Simulation summary

Task: estimate the HSE06@PBE result for neutral interstitial He in In₃GaP₄ (space group P4̄3m, cubic) (32-atom cell).
Answer: calculated largest eigenvalue gap in the neighborhood of the Fermi level 1.523 eV and calculated energy gap between occupied and unoccupied states 1.523 eV
When In0.75Ga0.25P (P63mc) is measured, the band gap is 1.6 eV (nanostructure, 10 K, photoluminescence assigned to band-to-band emission).

Task: estimate the r²SCAN result for the neutral Na vacancy in NaSi₂N₃ (space group Cm, monoclinic) (36-atom cell).
Answer: calculated largest eigenvalue gap in the neighborhood of the Fermi level 4.917 eV and calculated energy gap between occupied and unoccupied states 0.000 eV